First-principles data

Task: estimate the vdW-DF-cx result for orthorhombic perovskite sodium manganese trifluoride.
Answer: polycrystalline shear modulus G 26.1 GPa, Young's modulus (isotropic average) 68.6 GPa, isotropic Poisson ratio ν 0.312, elastic stiffness constant C11 111 GPa, elastic stiffness constant C12 41.5 GPa and elastic stiffness constant C13 49.9 GPa

Task: estimate the revPBE+D3 result for Mn₂ZnAs₂ (P-3m1) (remark: D3 may have made this false).
Answer: volume 17.2 Å3/atom
As measured, it has a volume of 19.13 Å³/atom (diffraction).

Q: What does revPBE give for Zr₃Al (Pm-3m)?
A: The cell parameter a is 4.404 angstrom.
As measured, Zr3Al (Pm-3m) has a = 4.372 Å (Cu3Au type).

Task: estimate the BEEF-vdW result for Cs2AgVS4 (Fddd).
Answer: calculated minimum direct band gap 1.57 eV

Task: estimate the revTPSS result for Pt₂Al₃ (P-3m1).
Answer: formation energy -0.92 eV per atom
In the lab, it shows a formation enthalpy of -475 kJ/mol (quoted from the de Boer and Pretorius compilations).

Task: estimate the BLYP result for InSb₂S₄Cl (C2/m) (remark: it relaxed far from the starting structure).
Answer: formation energy -0.45 eV per atom

Task: estimate the PBE0 result for γ′-Ni3Al (Pm-3m).
Answer: spin moment at the Ni site 0.57 μ_B
When it is measured, the ordered moment is 0.075 μB (cubic Cu3Au type (L1_2), for Ni, magnetisation).

Task: estimate the QSGW with the vertex result for B20 osmium monosilicide (on the r2SCAN structure).
Answer: calculated minimum direct band gap 0.76 eV
In the lab, it shows a band gap of 0.34 eV (cubic FeSi type, 300 K).

Q: What does LC-ωPBE give for orthorhombic antimony selenide (on the r2SCAN+rVV10 structure)?
A: The calculated energy band gap is 5.20 eV.
In the lab, Sb2Se3 (Pnma) shows a band gap of 1.2 eV (orthorhombic, 0 K, approximate).

Task: estimate the HSE06+D3 result for NdPO4 (P21/c).
Answer: polycrystalline shear modulus G 65.5 GPa, Young's modulus (isotropic average) 168 GPa, isotropic Poisson ratio ν 0.286, elastic stiffness constant C11 281 GPa, elastic stiffness constant C12 72.5 GPa and elastic stiffness constant C13 76.8 GPa
In experiments on it, the shear modulus is 61 GPa (monazite) and the Young's modulus is 157 GPa (monazite).

Task: estimate the PBE+U result for huntite-type gadolinium iron borate.
Answer: formation energy -2.47 eV per atom

Q: What does DD-RSH-CAM with spin-orbit coupling give for sulvanite Cu3VS4 (P-43m) (on the r2SCAN structure)?
A: The calculated energy band gap is 2.64 eV.
When Cu3VS4 (P-43m) is measured, the optical gap is 1.3 eV (at an unstated temperature, by infrared absorption).

Task: estimate the HSE06+D3 result for B2 YAu.
Answer: formation energy -0.90 eV per atom

Task: estimate the an optimally tuned hybrid result for bixbyite scandium oxide (on the r2SCAN structure).
Answer: calculated minimum direct band gap 6.45 eV
As measured, it has a band gap of 6.0 eV (cubic).

Q: What does RPBE give for alpha′-NaV₂O₅?
A: The calculated minimum direct band gap is 0.75 eV.
Measurements on it find an optical gap of 0.9 eV (single crystal, 300 K, ellipsometry).

Q: What does rVV10 give for low-temperature argyrodite Ag₈SnSe₆?
A: The volume is 24.1 Å3/atom.
When it is measured, the volume is 22.80 Å³/atom (diffraction).

Q: What does optB86b-vdW give for ruthenium dioxide (Pa-3)?
A: The bulk elastic modulus is 297 GPa.
In the lab, it shows a bulk modulus of 399 GPa (cubic Pa-3).

Task: estimate the RPBE, Reuss's bound, as under hydrostatic pressure result for CuAs2O4 (P42/mbc) (remark: it relaxed far from the starting structure).
Answer: bulk elastic modulus 1 GPa

Q: What does MACE-MPA-0 (a learned potential that was trained on PBE), at its own relaxed structure and not DFT's give for Heusler Ru₂TiSn?
A: The formation energy is -0.60 eV per atom.

Task: estimate the rVV10 result for Ti₂AlN MAX phase.
Answer: polycrystalline shear modulus G 118 GPa, Young's modulus (isotropic average) 283 GPa, isotropic Poisson ratio ν 0.198, elastic stiffness constant C11 308 GPa, elastic stiffness constant C12 68.1 GPa and elastic stiffness constant C13 90.6 GPa
Experimentally, it has a shear modulus of 112 GPa (ultrasonic pulse echo), a Young's modulus of 285 GPa (polycrystal, resonant ultrasound spectroscopy) and a Poisson's ratio of 0.18 (MAX phase, hexagonal).

Task: estimate the r²SCAN-L result for hcp Mg (P63/mmc).
Answer: volume 21.8 Å3/atom
Experimentally, it has a volume of 23.24 Å³/atom (diffraction).

Task: estimate the AM05 result for Zn₂In₂S₅ (R3m).
Answer: volume 21.9 Å3/atom
In experiments on Zn2In2S5 (R3m), the volume is 22.00 Å³/atom (diffraction).

Task: estimate the BLYP result for beryl (Be₃Al₂Si₆O₁₈).
Answer: bulk elastic modulus 165 GPa
Measurements on Be3Al2Si6O18 (P6/mcc) find a bulk modulus of 180 GPa (beryl, hexagonal, single crystal, single-crystal elasticity measurement).

Task: estimate the revTPSS result for titanium(III) oxychloride (Pmmn) (remark: it relaxed far from the starting structure).
Answer: spin moment at the Ti site 0.00 μ_B

Q: What does LDA give for KZn4(BO3)3 (P2/c)?
A: The volume is 12.1 Å3/atom.
Measurements on it find a volume of 12.70 Å³/atom (diffraction).

Q: What does rev-vdW-DF2 give for fluorite ceria?
A: The TO phonon frequency at Γ is 274 1/cm.
In the lab, CeO2 (Fm-3m) shows a zone-centre TO phonon of 274 cm⁻¹ (F1u mode).

Task: estimate the BLYP result for orthorhombic cesium lead bromide (remark: of the electrons alone, at long wavelengths).
Answer: real part of the refractive index 2.00 and birefringence Δn 0.0153

Q: What does rev-vdW-DF2 give for cobalt triphosphide (Im-3)?
A: The volume is 14.3 Å3/atom.
Measurements on it find a volume of 14.33 Å³/atom (diffraction).

Task: estimate the r²SCANh result for cubic strontium fluoride (remark: without LO-TO splitting).
Answer: highest Γ-point phonon frequency 290 1/cm
Experimentally, SrF2 (Fm-3m) has a highest zone-centre phonon of 383 cm⁻¹ (fluorite, 300 K).

Q: What does rev-vdW-DF2 give for orthorhombic aluminum tungstate?
A: The cell parameter a is 12.637 angstrom, the b lattice parameter is 9.122 angstrom and the c-axis length is 9.202 angstrom.

Task: estimate the PET-OMATPES (a learned potential that was trained on r²SCAN), at its own relaxed structure and not DFT's result for Ni2VGa (Fm-3m).
Answer: volume 11.8 Å3/atom
In the lab, it shows a volume of 12.23 Å³/atom (diffraction).

Task: estimate the vdW-DF2 result for cesium thiocyanate (Pnma).
Answer: bulk elastic modulus 15 GPa
Experimentally, CsSCN (Pnma) has a bulk modulus of 13.2 GPa (adiabatic).